Computed values

Within mBJ, monoclinic Sn$_{2}$CSiO$_{8}$ (space group C2, monoclinic) (+1% biaxial strain in the (100) plane) is found to have an average electron effective mass of 0.82 m_e. BaSrZr2O6 (space group Imm2) was studied in MS2 (remark: doubtful: the cell may not be fully relaxed), where its average electron effective mass equals 0.54 m_e. Within optB88-vdW, orthorhombic AsTaF$_{8}$ (space group Cmmm, orthorhombic) (at 1 GPa) (remark: doubtful: the result may have an error that comes from the set-up or the analysis) is found to have an average electron effective mass of 1.74 m_e. Within DFT (r2SCAN), a two-dimensional structure of GeBi$_{2}$Te$_{4}$ (+2% uniaxial strain along a shortest lattice vector, other dimensions held) is found to have an average electron effective mass of 0.11 m_e. rock-salt LiCl (space group Fm-3m) was studied in WC, where its average electron effective mass equals 0.46 m_e. tetragonal SrPbTi$_{2}$O$_{6}$ (space group I-42m, tetragonal) was studied in DFT (PBE), where its average electron effective mass equals 0.62 m_e. Within DFT (r2SCAN), cubic SrTiO$_{3}$ (space group Pm-3m, cubic) (+2.4% uniaxial strain along [110], other dimensions held) is found to have an average electron effective mass of 0.61 m_e. As measured, SrTiO3 (Pm-3m) has an electron mass of 1.8 mₑ (roughly, a density-of-states mass, at light doping, below 9 K, from the electronic specific heat, on Nb-doped single crystals). Li2SnMoO6 (space group R-3) was studied in TPSS, where its average electron effective mass equals 1.11 m_e. Within DFT (PBEsol), GaScO3 (space group R32) is found to have an average electron effective mass of 0.44 m_e. Within DFT (PBE), Cu2O (space group Pn-3m) (+4.5% shear strain between [001] and [110]) is found to have an average electron effective mass of 0.97 m_e. Experimentally, unstrained Cu2O (cuprite, Pn-3m) has an electron mass of 0.99 m_e (polaron mass, before polaron correction). Within AM05, wurtzite AlSb is found to have an average electron effective mass of 0.15 m_e. Experimentally, AlSb (F-43m) has an electron mass of 0.39 m_e (300 K). 3R-MoS$_{2}$ (+2.25% shear strain between [0001] and [11-20]) was studied in LDA (VWN) (remark: doubtful: the result may have an error that comes from the set-up or the analysis), where its average electron effective mass equals 0.60 m_e. When MoS2 (P63/mmc) is measured, the electron mass is 0.85 m_e (approximate, electron-doped surface layer, density of order 1e13 cm-2, ARPES). tetragonal Cs$_{2}$Sn$_{2}$Cl$_{3}$I$_{3}$ (space group P-4m2, tetragonal) was studied in DFT (PBEsol) (remark: doubtful: the gap is so narrow that the bands may be inverted), where its average electron effective mass equals 0.08 m_e. orthorhombic Ba$_{2}$ZrTiO$_{6}$ (space group Pmm2, orthorhombic) (-3% biaxial strain in the (001) plane) was studied in DFT (PBE), where its average electron effective mass equals 0.69 m_e. SSeSn4Te2 (space group Pm) was studied in rSCAN (remark: doubtful), where its average electron effective mass equals 0.14 m_e. rhombohedral Al$_{2}$AsSb (space group R3m, rhombohedral) was studied in rSCAN, where its average electron effective mass equals 0.12 m_e. orthorhombic Li$_{5}$PS$_{4}$Cl$_{2}$ (space group Amm2, orthorhombic) (-0.5% biaxial strain in the (001) plane) was studied in DFT (PBE), where its average electron effective mass equals 1.25 m_e. monoclinic Ge$_{2}$CO$_{6}$ (space group C2, monoclinic) was studied in DFT (PBE), where its average electron effective mass equals 0.54 m_e. A two-dimensional structure of Pb$_{3}$SO$_{6}$ was studied in GLLB-SC, where its average electron effective mass equals 0.60 m_e. cubic Cs$_{2}$KInI$_{6}$ (space group Fm-3m, cubic) (+1.2% biaxial strain in the (001) plane) was studied in DFT (PBEsol), where its average electron effective mass equals 0.32 m_e. monoclinic GeSi$_{2}$N$_{4}$ (space group P2$_{1}$/m, monoclinic) (-0.8% biaxial strain in the (001) plane) was studied in GFN1-xTB (tight binding), where its average electron effective mass equals 0.95 m_e. defect chalcopyrite CdAl$_{2}$Te$_{4}$ (-3% biaxial strain in the (001) plane) was studied in r2SCAN+rVV10, where its average electron effective mass equals 0.29 m_e. KNaCl2 (space group P-3m1) (+0.75% biaxial strain in the (0001) plane) was studied in rev-vdW-DF2, where its average electron effective mass equals 0.42 m_e. Within DFT (PBEsol), Li2TaNbO6 (space group C2) (+2% biaxial strain in the (100) plane, other dimensions held) (remark: doubtful) is found to have an average electron effective mass of 3.79 m_e. Within LAK, monoclinic Y$_{2}$TaNbO$_{8}$ (space group P2, monoclinic) is found to have an average electron effective mass of 3.48 m_e. rhombohedral WS$_{2}$ (+1% uniaxial strain along [0001]) was studied in r2SCAN+D3(BJ), where its average electron effective mass equals 0.56 m_e. Within LAK, rhombohedral Cs$_{2}$CdSeSO$_{6}$ (space group R3m, rhombohedral) is found to have an average electron effective mass of 0.66 m_e. Within DFT (PBE), monoclinic ScGa$_{2}$AlO$_{6}$ (space group Cm, monoclinic) (at 3 GPa) is found to have an average electron effective mass of 0.34 m_e. 4H-BaMnO$_{3}$ (space group P6$_{3}$/mmc, hexagonal) (+3% biaxial strain in the (11-20) plane) was studied in DFT (PBEsol) (remark: not the ground state), where its average electron effective mass equals 0.71 m_e. Mg3Cd2Zn3O8 (space group P3m1) (+3% uniaxial strain along [1-100]) was studied in DFT (PBE), where its average electron effective mass equals 0.19 m_e. tetragonal Pb$_{2}$HfTiO$_{6}$ (space group I4mm, tetragonal) (+2% biaxial strain in the (100) plane, other dimensions held) was studied in RPBE (remark: doubtful), where its average electron effective mass equals 0.69 m_e. rhombohedral Zn$_{2}$SnGeO$_{6}$ (space group R3, rhombohedral) (+1.5% biaxial strain in the (0001) plane) was studied in DFT-LDA, where its average electron effective mass equals 0.20 m_e.